First-principles data

PET-OMAD-S (machine-learned potential) gives Br3ClCu4 (P-43m, No. 215) an isotropic shear modulus μ (Hill approximation) of 11.05 GPa, a Young's modulus E in the Hill approximation of 31.12 GPa, a Γ-point frequency of the computational cell's topmost phonon branch of 226.1 1/cm, an excess enthalpy over a mechanical mixture of F-43m CuBr and F-43m CuCl of 2.662 meV/atom, a ν_VRH of 0.408 and a polycrystalline longitudinal elastic wave velocity vl of 3.676 km s⁻¹.
PET-OMAD-S (machine-learned potential) gives hexagonal-diamond germanium an isotropic shear modulus μ (Hill approximation) of 41.87 GPa, a Young's modulus E in the Hill approximation of 102.0 GPa, an elastic modulus C11 of 119.9 GPa, an elastic modulus C12 of 33.99 GPa, an elastic modulus C13 of 26.69 GPa and an elastic modulus C33 of 129.0 GPa. Experiment gives Ge (Fd-3m) a shear modulus of 52 GPa (300 K) and a Young's modulus of 133 GPa (polycrystal, 298 K).
MACE-MPA-0 (machine-learned potential) predicts that NbMo (Pm-3m) (1 + 1 superlattice) has an isotropic shear modulus μ (Hill approximation) of 70.81 GPa, a Young's modulus E in the Hill approximation of 194.4 GPa, a ν_VRH of 0.373, a polycrystalline longitudinal elastic wave velocity vl of 6.130 km s⁻¹, an isotropic aggregate VS of 2.763 km s⁻¹ and a Debye temperature ΘD from the average sound velocity of 361.4 K. Experiment gives Nb0.5Mo0.5 (alloy, bcc, Im-3m) a Debye temperature of 380 K (calorimetric).
PBEsol gives potassium fluoride (KF) (Fm-3m, No. 225) an isotropic shear modulus μ (Hill approximation) of 18.41 GPa, a Young's modulus E in the Hill approximation of 46.84 GPa, an elastic modulus C11 of 72.67 GPa, an elastic modulus C12 of 14.97 GPa and an elastic modulus C44 of 13.52 GPa. Experimentally, it has a shear modulus of 16.7 GPa (NaCl structure, polycrystal, 298 K, Voigt-Reuss-Hill average of single-crystal constants, from single-crystal elastic constants), a Young's modulus of 41 GPa, a C11 of 64.9 GPa (single crystal, 300 K), a C12 of 14.6 GPa (single crystal, 300 K) and a C44 of 12.5 GPa (rocksalt).
PET-OMAD-S (machine-learned potential) predicts that CsCl-type cobalt aluminide (under 3 GPa) has an isotropic shear modulus μ (Hill approximation) of 120.4 GPa, a Young's modulus E in the Hill approximation of 299.0 GPa, an elastic modulus C11 of 305.7 GPa, an elastic modulus C12 of 136.8 GPa, an elastic modulus C44 of 152.7 GPa and a ν_VRH of 0.242. In the lab, CoAl (B2, Pm-3m) at ambient pressure shows a Young's modulus of 294 GPa.
PET-MAD-S 1.6 (machine-learned potential) predicts that the indium gold antimonide InAu2Sb (P-6m2, No. 187) has an isotropic shear modulus μ (Hill approximation) of 24.86 GPa, a Young's modulus E in the Hill approximation of 67.89 GPa, an elastic modulus C11 of 115.4 GPa, an elastic modulus C12 of 79.72 GPa, an elastic modulus C13 of 56.41 GPa and an elastic modulus C33 of 140.5 GPa.
PET-OMAD-S (machine-learned potential) predicts that RbTlO2 (R-3m) has an isotropic shear modulus μ (Hill approximation) of 29.09 GPa, a Young's modulus E in the Hill approximation of 77.68 GPa, an elastic modulus C11 of 122.7 GPa, an elastic modulus C12 of 75.79 GPa, an elastic modulus C13 of 45.91 GPa and an elastic modulus C33 of 128.2 GPa.
PET-OMAD-S (machine-learned potential) gives intermetallic NiCu2Al (P2/m, No. 10) an isotropic shear modulus μ (Hill approximation) of 55.20 GPa, a Young's modulus E in the Hill approximation of 147.5 GPa, a ν_VRH of 0.336, a polycrystalline longitudinal elastic wave velocity vl of 5.436 km s⁻¹, an isotropic aggregate VS of 2.699 km s⁻¹ and a Debye temperature ΘD from the average sound velocity of 397.7 K.
PBEsol gives CdZn3O4 (Cm) an isotropic shear modulus μ (Hill approximation) of 30.28 GPa, a Young's modulus E in the Hill approximation of 84.28 GPa, a ν_VRH of 0.392, a polycrystalline longitudinal elastic wave velocity vl of 5.322 km s⁻¹ and an isotropic aggregate VS of 2.245 km s⁻¹.
PBEsol predicts that wurtzite mercury sulfide has an isotropic shear modulus μ (Hill approximation) of 15.68 GPa, a Young's modulus E in the Hill approximation of 43.25 GPa, an elastic modulus C11 of 82.42 GPa, an elastic modulus C12 of 52.67 GPa, an elastic modulus C13 of 43.63 GPa and an elastic modulus C33 of 92.52 GPa.
PBEsol predicts that K4Li4STe3 (I4mm, No. 107) has an isotropic shear modulus μ (Hill approximation) of 13.10 GPa, a Young's modulus E in the Hill approximation of 32.47 GPa, a Γ-point frequency of the computational cell's topmost phonon branch of 369.1 1/cm, an excess enthalpy over a mechanical mixture of P4/nmm KLiTe and P4/nmm KLiS of 19.09 meV/atom, a ν_VRH of 0.239 and a polycrystalline longitudinal elastic wave velocity vl of 3.547 km s⁻¹.
PET-OMAD-S (machine-learned potential) gives zinc germanium nitride (ZnGeN2) (R3m, No. 160) an isotropic shear modulus μ (Hill approximation) of 78.55 GPa, a Young's modulus E in the Hill approximation of 202.1 GPa, an elastic modulus C11 of 283.0 GPa, an elastic modulus C12 of 110.9 GPa, an elastic modulus C13 of 81.28 GPa and an elastic modulus C33 of 308.9 GPa.
PET-OMAD-S (machine-learned potential) predicts that Be (P63/mmc) has an isotropic shear modulus μ (Hill approximation) of 133.7 GPa, a Young's modulus E in the Hill approximation of 292.2 GPa, an elastic modulus C11 of 280.2 GPa, an elastic modulus C12 of 39.33 GPa, an elastic modulus C13 of 32.14 GPa and an elastic modulus C33 of 308.5 GPa. When it is measured, the shear modulus is 147 GPa, the Young's modulus is 310 GPa (wire), the C11 is 292 GPa (hexagonal, single crystal, 298 K, adiabatic), the C12 is 26.7 GPa (hcp, single crystal), the C13 is 14 GPa (hcp, single crystal, 298 K) and the C33 is 336.4 GPa (single crystal, 298 K, adiabatic).
PET-OMAD-S (machine-learned potential) predicts that intermetallic Li2IrGa (F-43m, No. 216) has an isotropic shear modulus μ (Hill approximation) of 39.34 GPa, a Young's modulus E in the Hill approximation of 104.5 GPa, an elastic modulus C11 of 123.4 GPa, an elastic modulus C12 of 90.55 GPa, an elastic modulus C44 of 69.61 GPa and a ν_VRH of 0.328.
PET-MAD-S 1.6 (machine-learned potential) predicts that VMoC (I-4m2) has an isotropic shear modulus μ (Hill approximation) of 98.00 GPa, a Young's modulus E in the Hill approximation of 254.2 GPa, an elastic modulus C11 of 493.4 GPa, an elastic modulus C12 of 128.2 GPa, an elastic modulus C13 of 115.5 GPa and an elastic modulus C33 of 261.7 GPa.
PET-OMAD-S (machine-learned potential) predicts that the potassium zinc arsenide KZnAs (P63/mmc, No. 194) has an isotropic shear modulus μ (Hill approximation) of 23.06 GPa, a Young's modulus E in the Hill approximation of 57.03 GPa, an elastic modulus C11 of 100.6 GPa, an elastic modulus C12 of 32.25 GPa, an elastic modulus C13 of 12.29 GPa and an elastic modulus C33 of 44.05 GPa.